Calculated properties

GGA-PBEsol predicts that Ba2YAg5S6 (C2/m) (+1% biaxial strain in the (010) plane, other dimensions held) has a static dielectric constant ε0 of 16.
SevenNet-l3i5 (machine-learned potential) predicts that rutile VO2 (P42/mnm) (at 10 GPa) has an average volume per atom of 10 A^3/atom. Experiment gives VO2 (P42/mnm) at ambient pressure a volume of 9.77 Å³/atom (diffraction).
Stillinger-Weber (force field) predicts that Cd2Zn2SSe3 (P3m1, No. 156) has an average volume per atom of 24 A^3/atom.
r2SCAN+D4 predicts that ZnInGaSe4 (I-4, No. 82) (remark: without LO-TO splitting) has a highest-frequency Γ mode without LO–TO splitting of 262 cm-1.
r²SCAN gives YCo2B2 (I4/mmm, No. 139) a product of resistivity and electron mean free path along the c direction of 10.06 10⁻¹⁶ Ω m².
HSE predicts that ordered Sn0.25Ge0.75O (P1, No. 1) (under biaxial strain of +2.25% in the (001) plane, other dimensions fixed) has a calculated band gap Eg of 2.4 eV.
r2SCAN+SOC predicts that Mg4Zn3Ga (P4/mmm) has a calculated band gap Eg of 0.0 eV.
SevenNet-l3i5 (machine-learned potential) predicts that CdZnPb2Sb4 (I-4, No. 82) has an elastic constant C11 of 40.54 GPa, an elastic constant C12 of 29.14 GPa, an elastic constant C13 of 32.10 GPa, an elastic constant C33 of 45.24 GPa and an elastic constant C44 of 10.03 GPa.
HSE06+D3(BJ) predicts that PtTe (R-3m) (-2.4% uniaxial strain along [1-100]) has a calculated band gap Eg of 0.0 eV. In the lab, unstrained PtTe (R-3m) shows a band gap of 0 eV (a metal, no gap).
r2SCAN+rVV10 predicts that PbZnSe2 (R3m) has a formation enthalpy of -0.6 eV per atom.
GGA-PBEsol gives Al3B2P3As2 (R3m, No. 160) a lowest zone-centre optic mode frequency (negative when imaginary) of 61.06 cm-1.
MACE-MPA-0 (machine-learned potential) predicts that InAl2AsSb2 (P3m1, No. 156) (same cell size and shape as InGa2AsSb2) has a lowest zone-centre optic mode frequency (negative when imaginary) of 40.64 cm-1.
PET-OMat-S (machine-learned potential) predicts that BeZnSnPbSb4 (I-4) has an average volume per atom of 31 A^3/atom.
r²SCAN predicts that Rb2Mg2PBi (P4mm, No. 99) has a calculated band gap Eg of 1.1 eV.
TPSS gives YPdP (F-43m, No. 216) a harmonic average of the effective mass of holes over crystal directions of 0.143 m₀.
HSE predicts that CuHgInTe3 (P1) has a calculated band gap Eg of 0.5 eV.
LDA gives SrOs2O6 (P-31m, No. 162) an average volume per atom of 13 A^3/atom.
N12 gives SrGa3Al4 (P4/mmm, No. 123) a calculated band gap Eg of 0.0 eV.
r²SCAN gives CaFePtSi2 (I-4m2) a formation enthalpy of -0.7 eV per atom.
PBEsol+DMFT predicts that Ag4TiTe4 (I-42m) has a maximum long-time d-shell magnetic moment in the paramagnetic phase of 0.000 Bohr magnetons and a largest instantaneous d-shell magnetic moment of 1.599 Bohr magnetons.
GGA-PBEsol gives Ga2Al3P3Bi2 (Imm2) an average volume per atom of 24 A^3/atom.
HSE gives CaLaNb2O6 (R32, No. 155) an average volume per atom of 13 A^3/atom.
N12 predicts that Ta5Pt (C2/m, No. 12) (under biaxial strain of +1.5% in the (100) plane, other dimensions fixed) has a calculated band gap Eg of 0.0 eV.
r²SCAN predicts that Zn2SnSiAs4 (I-42m, No. 121) (under biaxial strain of +1.6% in the (001) plane, other dimensions fixed) has a calculated lowest direct band-gap energy E_dir of 0.248 eV.